Task: estimate the SevenNet-l3i5 (machine-learned potential) result for SnGeSi<sub>4</sub>O<sub>12</sub> (C2, No. 5).
Answer: volume per atom 14.2 Å^3/atom

Task: estimate the GGA-PBEsol result for La2CrVO6 (R-3) (remark: not the ground state).
Answer: volume per atom 11.6 Å^3/atom

Q: What does GGA-PBEsol give for 2H-BaMnO<sub>3</sub> (P6<sub>3</sub>/mmc, No. 194) (non-spin-polarized)?
A: The volume per atom is 13.0 Å^3/atom.
Experiment gives BaMnO3 (P63/mmc) a volume of 13.54 Å³/atom (diffraction).

Q: What does GGA-PBE give for SrBaZr<sub>2</sub>O<sub>6</sub> (P4/mmm, No. 123)?
A: The volume per atom is 14.8 Å^3/atom.

Task: estimate the GGA-PBE result for LiTaF<sub>3</sub> (P6<sub>3</sub>/mmc, No. 194) (-0.8% uniaxial deformation along [1-100]).
Answer: volume per atom 18.1 Å^3/atom

Q: What does GGA-PBE give for matlockite-type BaFCl (+1% uniaxial deformation along [110])?
A: The volume per atom is 24.2 Å^3/atom.
When unstrained BaFCl (P4/nmm) is measured, the volume is 23.56 Å³/atom (diffraction).

Q: What does LDA give for SnO (Cmc2<sub>1</sub>, No. 36) (remark: doubtful: it relaxed to a cell whose proportions differ from the given one's by over 8%)?
A: The volume per atom is 16.4 Å^3/atom.
In experiments on it, the volume is 19.88 Å³/atom (diffraction).

Q: What does PET-MAD-S 1.6 (machine-learned potential) give for Ga6P2AsSb3 (Pm) (-2.4% biaxial strain in the (001) plane)?
A: The volume per atom is 23.9 Å^3/atom.

Q: What does GGA-PBEsol give for Ru<sub>5</sub>NiGe<sub>3</sub>Si<sub>3</sub> (Imm2, No. 44) (+2.4% uniaxial deformation along [010])?
A: The volume per atom is 12.9 Å^3/atom.

Task: estimate the MS2 result for GeSi<sub>5</sub>C<sub>5</sub>Sn (R3, No. 146) (-2% (0001) biaxial strain).
Answer: volume per atom 12.1 Å^3/atom

Task: estimate the PET-MAD-S 1.6+D3(BJ) (machine-learned potential) result for ordered HfS<sub>0.5</sub>Se<sub>1.5</sub> (P-3m1, No. 164) (P-3m1 atomic arrangement with 12% mixed pairs).
Answer: volume per atom 24.4 Å^3/atom

Task: estimate the GGA-PBE result for CoPd<sub>2</sub>Au<sub>2</sub>Cu (Pm, No. 6).
Answer: volume per atom 15.2 Å^3/atom

Q: What does PET-MAD-S 1.6 (machine-learned potential) give for ordered Sn<sub>0.75</sub>Ge<sub>0.25</sub>O<sub>2</sub> (Pmmm, No. 47)?
A: The volume per atom is 11.4 Å^3/atom.

Task: estimate the PET-OMAD-S (machine-learned potential) result for ZrSiC<sub>2</sub> (P6<sub>3</sub>mc, No. 186) (+1.5% (0001) biaxial strain).
Answer: volume per atom 13.5 Å^3/atom

Q: What does PBE+D3 give for Ca<sub>2</sub>OF<sub>2</sub> (Cmmm, No. 65) (pressurized to 4.5 GPa)?
A: The volume per atom is 13.8 Å^3/atom.

Task: estimate the GGA-PBE result for Pb<sub>2</sub>Sn<sub>2</sub>S<sub>2</sub>TeSe (Pmm2, No. 25).
Answer: volume per atom 30.1 Å^3/atom

Q: What does r²SCAN+D3(BJ) give for PtSb<sub>2</sub> (P-3m1, No. 164)?
A: The volume per atom is 23.2 Å^3/atom.
Measurements on PtSb2 (Pa-3) find a volume of 22.28 Å³/atom (diffraction).

Q: What does PET-OMAD-S (machine-learned potential) give for SnBiSbS<sub>4</sub> (I-4m2, No. 119)?
A: The volume per atom is 24.5 Å^3/atom.

Task: estimate the GGA-PBE result for Tl3AsS3 (R3m).
Answer: volume per atom 29.1 Å^3/atom
In experiments on it, the volume is 26.41 Å³/atom (diffraction).

Q: What does GGA-PBEsol give for Ba<sub>2</sub>SnTiO<sub>6</sub> (Amm2, No. 38)?
A: The volume per atom is 13.4 Å^3/atom.

Q: What does GGA-PBE give for Li<sub>4</sub>CoF<sub>7</sub> (F-43m, No. 216)?
A: The volume per atom is 12.2 Å^3/atom.

Q: What does GGA-PBEsol give for Be<sub>4</sub>TeO<sub>7</sub> (F-43m, No. 216)?
A: The volume per atom is 9.2 Å^3/atom.
Experiment gives it a volume of 9.06 Å³/atom (diffraction).

Task: estimate the PET-OMat-S (machine-learned potential) result for Zn<sub>4</sub>As<sub>2</sub>S (P4/mmm, No. 123).
Answer: volume per atom 19.9 Å^3/atom

Q: What does rigid-ion Morse (force field) give for SrTiO<sub>3</sub> (Imma, No. 74) (-1% uniaxial deformation along [100]) (remark: doubtful)?
A: The volume per atom is 12.0 Å^3/atom.
Experimentally, unstrained SrTiO3 (Pm-3m) has a volume of 11.91 Å³/atom (diffraction).